Within HSE06@PBE, Zn2GaIn3O8 [R-3m] is found to have a theoretical band gap of 2.76 eV.
As measured, RuTe2 (Pa-3) has a band gap of 0.39 eV (single crystal, optical absorption). Within HSEsol, orthorhombic ruthenium ditelluride is found to have a theoretical band gap of 1.03 eV.